DFT results

[PBE+D3(BJ)] TaAsBr (P-3m1, #164): formation energy = -0.44 eV/atom
[MACE-MPA-0 (machine-learned potential)] Al2TaNbO8 (Pnc2), +0.75% biaxial strain in the (100) plane: volume = 10.5 Å³/atom
[PBEsol] Ag3Cu3Sn2 (Pm, #6), +3% axial strain in the [100] direction: calculated band gap = 0.00 eV
[PW91] L12 Pd3Fe (Pm-3m, #221): net magnetic moment = 1.06 μB/atom; vs lab value: saturation moment per atom 1.09 μB (experimental moment per formula unit)
[SCAN] wurtzite aluminium phosphide (P6_3mc, #186): formation energy = -0.75 eV/atom; vs lab value: AlP (F-43m): formation enthalpy -39.8 kcal/mol (298 K)
[GFN1-xTB (tight binding)] rutile titania (P4_2/mnm, #136): hole mass (harmonic mean over directions) = 0.850 m_e; vs lab value: TiO2 (anatase, I41/amd): hole mass 0.8 m_e (298 K)
[PET-OMat-S (machine-learned potential)] IrCoNiSi6 (I4mm, #107): bulk modulus = 155 GPa
[PET-OMAD-S (machine-learned potential)] ZrSi5Ge5C (Cm, #8): lowest optical phonon at the zone centre (negative if imaginary) = 60.91 cm⁻¹
[rSCAN] hexagonal diamond elemental silicon (P6_3/mmc, #194), +4.5% biaxial strain parallel to (0001): volume = 21.7 Å³/atom; vs lab value: unstrained Si (Fd-3m): volume 20.02 Å³/atom (298 K, diffraction)
[MACE-MPA-0 (machine-learned potential)] La5LuO9 (Cm): volume = 16.3 Å³/atom
[PBE] CdCuAl4O8 (F-43m, #216), (001) biaxial strain, ε∥ = +2%, ε⊥ = 0: net magnetic moment = 0.07 μB/atom
[r2SCAN] VNbSiN (R3m, #160), pressure: 6 GPa: density of states within about 0.2 eV of the Fermi level = 0.912 states/eV per atom, mean Fermi velocity = 3.034 10⁵ m/s
[r2SCAN] cubic perovskite CaVO3, pressure: 3 GPa (remark: doubtful): largest spin moment on one atom = 0.923 μB
[rigid-ion Morse (force field)] tetragonal germanium oxide, (001) biaxial strain, ε∥ = +1.5%, ε⊥ = 0: energy relative to the unstrained cell = 7.652 meV/atom, mean in-plane stress, positive in tension = 8.271 GPa
[GW (G₀W₀@PBEsol)] body-centered tetragonal zinc(II) oxide, pressure: 6 GPa: calculated band gap = 2.08 eV; vs lab value: ZnO (wurtzite, P63mc) at ambient pressure: band gap 3.2 eV
[PET-OMAD-S (machine-learned potential)] Ga5P3AsSb (Cm, #8): volume = 22.1 Å³/atom
[PBEsol] SiO2 (C2/c), -2.25% uniaxial strain along [100]: volume = 15.5 Å³/atom; vs lab value: unstrained SiO2 (P3121): volume 12.56 Å³/atom (diffraction)
[PBE+D3(BJ)] Zn3Sn5O8 (P4mm, #99): volume = 16.9 Å³/atom
[revPBE] ReMn5Pt2 (Amm2, #38), -2.4% axial strain in the [001] direction: density of states within about 0.2 eV of the Fermi level = 0.554 states/eV per atom
[PET-OMat-S+D3(BJ) (machine-learned potential)] manganese monosulfide (MnS) (Cmc2_1, #36), -0.75% axial strain in the [100] direction (remark: doubtful): energy relative to the unstrained cell = 0.134 meV/atom, uniaxial stress, positive in tension = -0.299 GPa
[PET-OMat-S (machine-learned potential)] SnGe2Si3N8 (C2/m, #12), +2.4% axial strain in the [100] direction: energy relative to the unstrained cell = 7.695 meV/atom, uniaxial stress, positive in tension = 10.01 GPa
[MACE-MPA-0 (machine-learned potential)] Ta3Nb2N5 (Cm, #8): volume = 10.9 Å³/atom
[LDA] HfTiSi2 (P2_1/m, #11): lattice constant a = 5.067 Å, lattice constant b = 3.660 Å, lattice constant c = 6.631 Å, density = 7.631 g/cm³, mean distance to the nearest neighbour = 2.501 Å, β of the conventional cell = 91.04 °
[PBEsol] Fe5Ni2Pt (Pm, #6), pressure: 6 GPa: volume = 11.3 Å³/atom
[PBEsol] Sr2RuSnO6 (I4/m, #87), +1.6% axial strain in the [001] direction: lattice constant a = 5.560 Å, lattice constant c = 8.247 Å, density = 6.397 g/cm³, mean distance to the nearest neighbour = 2.113 Å, shortest distance from Sn to its first shell of neighbours = 2.046 Å, longest distance from Sn to its first shell of neighbours = 2.110 Å
[PBEsol] Ga3AlAs4 (R3m, #160), +4.5% axial strain in the [1-100] direction (remark: doubtful: the gap is so narrow that the bands may be inverted): hole mass (harmonic mean over directions) = 0.059 m_e
[PBE] BiLaO3 (R3c, #161): volume = 17.7 Å³/atom
[PBEsol] CdHg2ZnS4 (Cm, #8), +1.5% shear, axes [010] and [100]: calculated band gap = 0.23 eV
[PBE] Fe4Mn (R-3m), at 4.5 GPa: density of states within about 0.2 eV of the Fermi level = 1.461 states/eV per atom, spin polarisation near the Fermi level = 4.70 %, largest spin moment on one atom = 1.012 μB
[PBE+D3(BJ)] NiBrI (R3m, #160): formation energy = -0.49 eV/atom
[PET-OMat-S (machine-learned potential)] Pt2Ni2GeSi3 (Pm, #6), -1% axial strain in the [100] direction: volume = 14.0 Å³/atom
[PBEsol] BaSnN2C2S2Cl2 (Pm, #6), -0.8% biaxial strain parallel to (001): energy relative to the unstrained cell = 0.388 meV/atom, mean in-plane stress, positive in tension = -0.301 GPa